{"formula": "triclinic Sr8Bi6PaSbO24", "sg": "P-1", "xc": "HSE", "remark": "with spin-orbit coupling", "energy above the convex hull of competing phases [meV per atom]": 38}
{"formula": "rhombohedral LiBeN", "sg": "R3m", "lab value": "LiBeN (P21/c): volume 8.58 Å³/atom (diffraction)", "xc": "vdW-DF3-opt2", "mean atomic volume [Å³ per atom]": 8.1}
{"formula": "Rb3Mo2N5", "sg": "R-3c", "xc": "HSE", "calculated smallest direct gap [eV]": 2.00, "ρ_calc [g/cc]": 4.23}
{"formula": "zincblende AlP", "xc": "a fit to the RPA's screening (on r2SCAN's bands)", "inverse screening length [Å⁻¹]": 1.21}
{"formula": "orthorhombic RbGaO2", "sg": "Pbca", "case": "temperature: 300", "xc": "Boltzmann equation in PET-MAD, on a structure that the potential relaxed and DFT didn't", "directionally averaged lattice contribution to the thermal conductivity at 300 K (MLFF + BTE) [W/m-K]": 1.23, "largest eigenvalue of the κl tensor at 300 K (MLIP + BTE) [W/m-K]": 1.53, "κL along the lowest-κ direction at 300 K (MLIP, BTE) [W/m-K]": 1.07, "anisotropy factor κ_lat(max)/κ_lat(min) at T = 300 K from the BTE with MLIP force constants": 1.44, "mean lattice contribution to the thermal conductivity at 300 K with all elements monoisotopic (Boltzmann equation, machine-learnt potential) [W/m-K]": 1.23, "average fractional linewidth Γ/ω at T = 300 K from the phonon BTE with an ML potential [%]": 5.36}
{"formula": "SrGe2O5", "sg": "P-1", "xc": "HSE", "remark": "with a line 77% as strong at 282 cm⁻¹", "wavenumber of the strongest Raman band above 50 cm⁻¹ at the HSE06 level [cm-1]": 530}
{"formula": "rhombohedral Y3N2", "sg": "R-3m", "xc": "r2SCAN+rVV10", "modulus of rigidity (G) [GPa]": 50, "Young's modulus E [GPa]": 128}
{"formula": "orthorhombic Ru2InP", "sg": "Pmmn", "case": "(101) surface", "xc": "r²SCAN", "workfunction [eV]": 4.60}
{"formula": "NiGaO2", "sg": "P21/m", "xc": "r²SCAN", "calculated bandgap [eV]": 0.60}
{"formula": "rhombohedral Mg2SiO4", "sg": "R-3", "lab value": "Mg2SiO4 (orthorhombic, Pnma): density 3.21 g/cm³ (298 K)", "xc": "r²SCAN", "ρ_calc [g/cc]": 2.69, "energy above the convex hull of competing phases [meV per atom]": 44, "cohesion energy [eV per atom]": 5.81}
{"formula": "orthorhombic Ge5Si", "sg": "Pbam", "xc": "HSE", "calculated smallest direct gap [eV]": 0.99}
{"formula": "hexagonal ZnTiO3", "xc": "r2SCANh", "electronic dielectric constant": 4.94, "lowest zone-center optical phonon frequency [cm-1]": 140, "highest Γ-point phonon frequency including LO–TO splitting [cm-1]": 786}
{"formula": "PdGe2O6", "sg": "P42/mnm", "xc": "r²SCAN", "enthalpy of formation [eV per atom]": -1.36}
{"formula": "rhombohedral (SF3)(BF4)", "sg": "R3m", "xc": "BSE on r2SCAN", "linear dichroism at the S 1s absorption edge [Mb]": 2.14, "BSE core-exciton binding energy of the first S K-edge peak [eV]": 7.7}
{"formula": "ZnTeO3", "sg": "Pbca", "xc": "HSE", "calculated bandgap [eV]": 4.84}
{"formula": "LuBi3O6", "sg": "P2/c", "xc": "r²SCAN", "net magnetic moment μ [μB per atom]": 0.00}
{"formula": "tetragonal Ta9B8", "sg": "I-4m2", "xc": "r²SCAN", "ρ_calc [g/cc]": 14.37, "energy above the convex hull of competing phases [meV per atom]": 22, "cohesion energy [eV per atom]": 7.95, "density of states at the Fermi level [per eV per atom]": 0.20}
{"formula": "tetragonal BeGa2Se4", "sg": "I-4", "xc": "r2SCAN+rVV10", "net magnetic moment μ [μB per atom]": 0.00}
{"formula": "orthorhombic PtSnO4", "sg": "Pnma", "xc": "HSE", "calculated smallest direct gap [eV]": 3.15}
{"formula": "monoclinic Mg2AlTaN4", "sg": "Pc", "xc": "r²SCAN", "modulus of rigidity (G) [GPa]": 74, "Young's modulus E [GPa]": 190}
{"formula": "orthorhombic CsBa5Ta3Nb3O18", "sg": "Pmm2", "xc": "r²SCAN", "transparency bandwidth above the lowest plasmon energy [eV]": 2.63, "bandwidth of hyperbolic dispersion [eV]": 0.00, "C* (CIE L*C*h)": 67, "CIE 1976 lightness (L*)": 39, "a*": 64, "CIE 1976 colour parameter b*": 18}
{"formula": "cubic Cu3GaTiSe4", "sg": "P-43m", "case": "temperature: 300", "xc": "Boltzmann equation in PET-MAD, on a structure that the potential relaxed and DFT didn't", "mean lattice contribution to the thermal conductivity at 300 K with all elements monoisotopic (Boltzmann equation, machine-learnt potential) [W/m-K]": 1.40, "average fractional linewidth Γ/ω at T = 300 K from the phonon BTE with an ML potential [%]": 3.18, "proportion of lattice thermal conductivity due to interband phonon tunnelling at 300 K (Boltzmann transport, machine-learned interatomic potential) [%]": 9.36, "relative weight of the four-phonon channel in the scattering of phonons that carry heat, from MLIP-based Boltzmann transport at 300 K [%]": 9.4, "κ-weighted median phonon MFP (MLIP, BTE, 300 K) [nm]": 11.9}
{"formula": "rhombohedral Ca2Sn3O8", "sg": "R-3m", "xc": "HSE", "calculated bandgap [eV]": 4.17}
{"formula": "orthorhombic K2MgTe2", "sg": "Cmc21", "xc": "r2SCAN, of the electrons alone, at long wavelengths", "double refraction": 0.079, "refractive index": 2.037}
{"formula": "LaMoO3", "sg": "Pnma", "xc": "r2SCAN+U", "ρ_calc [g/cc]": 6.98}
{"formula": "gamma-NiB4O7", "xc": "r2SCAN+U", "net magnetic moment μ [μB per atom]": 0.00}
{"formula": "RbAgCu2Cl4", "sg": "I222", "xc": "HSEsol", "calculated bandgap [eV]": 3.35}
{"formula": "orthorhombic LaSiAsPH", "sg": "Pca21", "case": "(110) surface", "xc": "r²SCAN", "E_surf [J m-2]": 0.66}
{"formula": "tetragonal Ag2CuSbS4", "sg": "I-42m", "case": "temperature: 300", "xc": "Boltzmann equation in r2SCAN", "remark": "without scattering by electrons", "directionally averaged lattice contribution to the thermal conductivity at 300 K (DFT, r2SCAN) [W/m-K]": 0.96, "lattice thermal conductivity along the least conductive direction at 300 K (BTE, r2SCAN) [W/m-K]": 0.71, "max-to-min anisotropy ratio of the phonon thermal conductivity at 300 K from r²SCAN BTE calculations": 1.52}
{"formula": "monoclinic K3Li2Cu3Ti4O12", "sg": "C2/m", "xc": "r2SCAN+U", "enthalpy of formation [eV per atom]": -2.39}
{"formula": "Cu2ZnGeTe4", "sg": "I-42m", "xc": "r2SCAN+rVV10", "modulus of rigidity (G) [GPa]": 26, "Young's modulus E [GPa]": 68}
{"formula": "tetragonal CuBe18BSe20", "sg": "I-42m", "xc": "HSE", "enthalpy of formation [eV per atom]": -0.86}